According to DFT-HSE06, silver indium disulfide (space group Pna21, orthorhombic) has a theoretical least direct gap of 1.66 eV, a theoretical band gap with spin-orbit coupling of 1.65 eV, a density of 4.79 g/cm³ and an energy above competing phases of -63 meV/atom. Measurements on it find a band gap of 1.96 eV (orthorhombic, single crystal) and a band gap of 2.01 eV (10 K, photoluminescence). Measurements on AgInS2 (chalcopyrite, I-42d) find a density of 4.97 g/cm³. At the DFT-HSE06 level, MnCs3F7 (space group P4/mbm, tetragonal) shows a theoretical least direct gap of 4.28 eV, a density of 4.31 g/cm³ and an energy above competing phases of 3 meV/atom. At the DFT-HSE06 level, n = 3 Ruddlesden–Popper Ti3Sr4O10 shows a theoretical least direct gap of 3.71 eV. According to DFT-HSE06, Hf3CeO8 (space group P-1, triclinic) has a theoretical least direct gap of 3.94 eV. According to DFT-HSE06, otavite (CdCO3) (space group R-3c) has a theoretical least direct gap of 5.57 eV. According to DFT-HSE06, GaIn3O6 (space group R-3, rhombohedral) has a theoretical least direct gap of 3.07 eV. According to DFT-r2SCAN, Si3P4 (space group I-42m) has a theoretical least direct gap of 0.92 eV. According to r2SCANh, Sn2BeMgP4 (space group I-4, tetragonal) has a theoretical least direct gap of 2.06 eV, a theoretical band gap with spin-orbit coupling of 1.95 eV, a density of 3.69 g/cm³ and an energy above competing phases of 31 meV/atom.